Computed values

MS2 predicts that Sr2SSe in P4/mmm has a volume of 29.2 Å³ per atom.
hybrid DFT (HSE06) gives BaZn2Bi2 in Fmmm a volume of 28.6 Å³ per atom.
DFT (r2SCAN) predicts that Ba2MgS2Cl2 in I4/mmm, no. 139 has a formation energy of -2.38 eV per atom.
DFT (PBEsol) predicts that Ga2BNSb2 in Imm2, no. 44 has a volume of 17.9 Å³ per atom.
DFT (r2SCAN) gives CdHgZn2Se4 in P-42m, no. 111 a lowest optical phonon at the zone centre (negative if imaginary) of 31.74 cm⁻¹.
DFT (PBEsol) predicts that Li2RaPbSe4 in I-42m, no. 121 (remark: doubtful) has a static dielectric constant of 12.2.
hybrid DFT (HSE06) gives CaMg3Te4 in P-43m, no. 215 (remark: doubtful: it includes the strain energy of another functional's geometry) an energy of mixing from MgTe and CaTe in the F-43m structure of 22.35 meV/atom.
DFT (PBEsol) gives Sn5C2Ge3 in R3m (at 4 GPa) a volume of 22.0 Å³ per atom.
DFT (r2SCAN) gives Zn4SSe3 in I-42m (+1% uniaxial strain along [001]) a lattice constant a of 5.576 Å, a lattice constant c of 11.30 Å, a density of 5.016 g/cm³, a mean distance to the nearest neighbour of 2.388 Å, a shortest distance from Se to its first shell of neighbours of 2.447 Å and a longest distance from Se to its first shell of neighbours of 2.458 Å.
hybrid DFT (HSE06) gives Ba2ZnAl7 in P-4m2, no. 115 a shear modulus (Hill average) of 33.05 GPa, a Young's modulus (Hill average) of 82.27 GPa, an elastic constant C11 of 101.4 GPa, an elastic constant C12 of 20.96 GPa, an elastic constant C13 of 32.39 GPa and an elastic constant C33 of 111.2 GPa.
DFT (r2SCAN) gives BaMg2O3 in Immm, no. 71 a calculated band gap of 3.75 eV.
DFT (r2SCAN) predicts that Cu2CdGeS2Te2 in Fmm2, no. 42 (remark: doubtful: the gap is so narrow that the bands may be inverted) has an electron effective mass of 0.08 electron masses.
AM05 gives LaPdP in P6_3/mmc, no. 194 a formation energy of -1.33 eV per atom.
SevenNet-l3i5 (machine-learned potential) predicts that Li2BaSrP2 in P-3m1 has an elastic constant C44 of 28.28 GPa, a Poisson's ratio (Hill average) of 0.223, a longitudinal speed of sound in a polycrystal of 4.665 km/s, a transverse speed of sound in a polycrystal of 2.785 km/s and an elastic Debye temperature of 318.1 K.
HSE12 predicts that LiCdPTe4 in I-4 (-2.4% uniaxial strain along [110]) has a lowest optical phonon at the zone centre (negative if imaginary) of 28.29 cm⁻¹.
r²SCAN+D3(BJ) predicts that Hf2SnSTe5 in Cm, no. 8 has a density of states within about 0.4 eV of the Fermi level of 0.349 states/eV per atom, a shear modulus (Hill average) of 12.63 GPa, a Young's modulus (Hill average) of 31.80 GPa, a highest zone-centre vibration of the computed cell of 310.3 cm⁻¹ and a Poisson's ratio (Hill average) of 0.259.
hybrid DFT (HSE06) predicts that Bi2S3 in C2/m has a calculated smallest direct gap of 1.284 eV. Measurements on Bi2S3 (Pnma) find a smallest direct gap of 1.7 eV (electrodeposited film).
HISS predicts that Ir5Tl in Cmmm, no. 65 has a volume of 15.0 Å³ per atom.
r²SCAN+SOC predicts that Pd2CuAl in Cmmm, no. 65 has a formation energy of -0.60 eV per atom.
PET-MAD-S 1.6 (machine-learned potential) predicts that Pd5Pb in C2/m (remark: without LO-TO splitting) has a highest zone-center phonon of 189 cm⁻¹.
BEEF-vdW predicts that HfTiRuPtSb2 in Cc (+0.8% uniaxial strain along [010]) has a calculated band gap of 0.90 eV.
mBEEF predicts that KMgTlF4 in I4mm, no. 107 has an electron effective mass of 0.63 electron masses.
DFT (r2SCAN) gives SrMnIrP2 in I-4m2, no. 119 a lowest optical phonon at the zone centre (negative if imaginary) of 95.42 cm⁻¹.
DFT (PBEsol) gives CdZnSnSe4 in I-4, no. 82 (remark: without LO-TO splitting) a highest zone-center phonon of 238 cm⁻¹.
DFT (PBEsol) gives AlB4N3P2 in R3m, no. 160 (-3% biaxial strain in the (0001) plane) a calculated band gap of 0.00 eV.
DFT (r2SCAN) predicts that TiNb3C2P2 in P3m1 has a lattice constant a of 3.276 Å, a lattice constant c of 11.51 Å, a density of 6.406 g/cm³ and a mean distance to the nearest neighbour of 2.295 Å.
DFT (PBEsol) predicts that TaMo2N in Cmmm, no. 65 has a formation energy of -0.35 eV per atom.
DFT (r2SCAN) gives V3Ag2 in I4/mmm, no. 139 a density of states within about 0.2 eV of the Fermi level of 0.737 states/eV per atom.
WC gives zinc metaborate in C2/c, no. 15 a calculated smallest direct gap of 4.631 eV.
r²SCAN+D3(BJ) predicts that AgAlSSe in Pm, no. 6 has a mean distance from the Ag site to its 4 nearest neighbours of 2.671 Å.
DFT (PBEsol) gives zincblende indium nitride (-0.8% biaxial strain in the (001) plane) a volume of 15.3 Å³ per atom. Measurements on unstrained InN (P63mc) find a volume of 15.39 Å³/atom (diffraction).
optB88-vdW predicts that Cd2Zn2S3Se in Cmm2, no. 35 has a formation energy of -0.87 eV per atom.